Simulation summary

- yttrium hexaboride (space group Pm-3m), La on the Y site, 1 in 8: r2SCAN energy of substitution -1.1 eV
- Sc4C3N (space group Pm-3m): PBEsol a-axis length 4.597 angstrom
- AlCu (space group Pmmn), (001) surface, 15.5 Å film: PBE+D3(BJ) density of states within about 0.2 eV of the Fermi energy 0.358 states/eV per atom
- defect chalcopyrite cadmium selenogallate, neutral Ga vacancy (site 1 of 2), 35-atom cell: r2SCAN average nearest-neighbor outward relaxation at the defect site -0.507 angstrom, max. displacement of host atoms 0.780 angstrom
- ordered Hf0.2Ti0.8N (001) surface (space group Immm), 22.7 Å film: PBE density of states within about 0.2 eV of the Fermi energy 0.432 states/eV per atom
- Ga3Al3As2N4 (space group Cm): PET-OMAD-S (machine-learned potential) volume 14 A^3/atom
- CoPdNi (space group I4mm): PET-OMat-S (machine-learned potential) Hill shear modulus 81.57 GPa, E_VRH 212.4 GPa, elastic constant C11 316.5 GPa, elastic constant C12 85.11 GPa, elastic constant C13 142.5 GPa, elastic constant C33 234.9 GPa
- BN (space group P-6m2), sheet, 1 layer: r2SCAN calculated energy band gap 5.2 eV; vs measured: BN (P-6m2): optical gap = 5.83 eV (film, 1 layer, UV-vis absorption)
- WC-type NbN (space group P-6m2), (11-20) surface, 5.9 Å film: PBE density of states within about 0.2 eV of the Fermi energy 0.627 states/eV per atom
- ordered Ga0.5Al0.5As (010) surface (space group Cm), 4.0 Å film: HSE06@PBE VBM depth below vacuum 6.1 eV
- WSiGe (space group Cmmm), (010) surface, 8.0 Å film: PET-OMAD-S (machine-learned potential) E_surf 1.9 J/m^2
- TiNbAlC (space group P-3m1): SCAN density of states within about 0.4 eV of the Fermi energy 0.323 states/eV per atom
- ordered In0.6Al0.4P (space group R3m): PET-MAD-S 1.6 (machine-learned potential) lowest q = 0 optical phonon frequency ν_opt (minus sign if imaginary) 43.00 1/cm
- NiZnAl4 (space group I422): MACE-MPA-0 (machine-learned potential) formation energy from the elements -0.2 eV/atom
- AuAsP2Se7 (space group C2), two-dimensional structure, 2 layers: PBE+D3(BJ) calculated energy band gap 0.2 eV
- PbSi3C4 (11-20) surface (space group P3m1), 8.1 Å film: HSEsol calculated minimum direct energy gap 0.799 eV